First-principles data

When a two-dimensional structure of Sn₃CaO₄ is calculated with SevenNet-l3i5 (machine-learned potential) (remark: doubtful: it relaxed to a cell whose proportions differ from the given one's by over 8%), the E_f is -1.62 eV/atom.

We ran DFT (PBEsol) on rhombohedral Al₂In₂PSb₃ (R3m) (remark: doubtful: it includes the strain energy of another functional's geometry) and found that its E_f is -0.10 eV/atom.

We ran DFT (PBEsol) on trigonal Ta₂Ge (P3̄m1) and found that its E_f is 0.06 eV/atom.

When tetragonal TaS₄ (P4/mcc) is calculated with DFT (PBEsol), the E_f is -0.65 eV/atom.

We ran AM05 on monoclinic MoVSi₄ (C2/m) (remark: doubtful: it includes the strain energy of another functional's geometry) and found that its E_f is -0.64 eV/atom.

We ran rev-vdW-DF2 on orthorhombic SnPbNF (Amm2) and found that its E_f is -0.58 eV/atom.

When trigonal V₂Hf₃Se₁₀ (P3̄m1) is calculated with PBE+D3(BJ), the E_f is -1.03 eV/atom.

When orthorhombic Ti₂WHfO₈ (Cmm2) is calculated with DFT (PBE), the E_f is -2.79 eV/atom.

We ran DFT (r2SCAN) on trigonal Ni₂NBr (P3m1) (remark: doubtful: it includes the strain energy of another functional's geometry) and found that its E_f is 0.20 eV/atom.

When trigonal Sn₅C₄Ge (P3m1) is calculated with optB88-vdW (remark: doubtful: it includes the strain energy of another functional's geometry), the E_f is 0.84 eV/atom.

When monoclinic Ga₃Au₂Ir₂Si₃ (Pm) is calculated with revPBE (remark: doubtful: it includes the strain energy of another functional's geometry), the E_f is -0.17 eV/atom.

We ran PET-OMat-S (machine-learned potential) on trigonal MoHfC (P3m1) and found that its E_f is -0.46 eV/atom.

We ran DFT (PBE) on monoclinic MnCr₂AuO₄ (C2/m) and found that its E_f is -1.36 eV/atom.

We ran WC on InTi₂C MAX phase and found that its E_f is -0.78 eV/atom.

When In2SbAs (P-4m2) (P-4m2 order with 22% unlike pairs) is calculated with PET-OMAD-S+D3(BJ) (machine-learned potential), the E_f is -0.04 eV/atom.

We ran DFT (PBE) on In2PSb (P3m1) (remark: doubtful: it includes the strain energy of another functional's geometry) and found that its E_f is -0.12 eV/atom.

We ran BLYP on orthorhombic SnNiTi₅Ge (Amm2) (remark: doubtful: it includes the strain energy of another functional's geometry) and found that its E_f is -0.21 eV/atom.

When TlNiAlF6 (P-31c) is calculated with PBE+U, the E_f is -2.81 eV/atom.

When Ti2Nb3CrN6 (Cm) is calculated with DFT (PBE), the E_f is -1.15 eV/atom.

When orthorhombic Ga₂PAs (Pmn2₁) is calculated with PBEsol+D3(BJ), the E_f is -0.30 eV/atom.

When tetragonal GeSc₂Se₂Te₂ (I4̄m2) is calculated with AM05, the E_f is -0.96 eV/atom.

We ran DFT (PBEsol) on hexagonal CuAgEu₂Sb₂ (P6̄m2) and found that its E_f is -0.74 eV/atom.

We ran rVV10 on triclinic AuH₄CoO₄ (P1̄) and found that its E_f is -0.83 eV/atom.

When monoclinic IrPtMnCo₂Al₅ (Pm) is calculated with DFT-LDA (remark: doubtful: it includes the strain energy of another functional's geometry), the E_f is -0.71 eV/atom.

When trigonal NiPdRuSi₆ (P3m1) is calculated with MACE-MPA-0 (machine-learned potential), the E_f is -0.29 eV/atom.

When InGa5P4 (R3m) is calculated with RPBE, the E_f is -0.28 eV/atom.

When Li3Ga (Fm-3m) is calculated with PW91, the E_f is -0.22 eV/atom.

We ran DFT (PBE) on TiPtS2Se2 (P3m1) (remark: doubtful: it includes the strain energy of another functional's geometry) and found that its E_f is -0.81 eV/atom.

Measurements on ZnCu (Pm-3m) find a formation enthalpy of -23.9 kJ/mol. When ZnCu (P4mm) is calculated with PET-OMAD-S (machine-learned potential), the E_f is -0.08 eV/atom.

When TiZrO4 (alloy, Pbcn) is measured, the formation enthalpy is -2024 kJ/mol (298.15 K, oxide-melt solution calorimetry). When monoclinic TiZrO₄ (P2₁/m) is calculated with SevenNet-l3i5 (machine-learned potential), the E_f is -3.13 eV/atom.

We ran PW91 on tetragonal HgHf₂N₂ (P4mm) (remark: doubtful: it includes the strain energy of another functional's geometry) and found that its E_f is -0.77 eV/atom.

When Ti4C3N (Pm-3m) is calculated with DFT (PBEsol), the E_f is -1.19 eV/atom.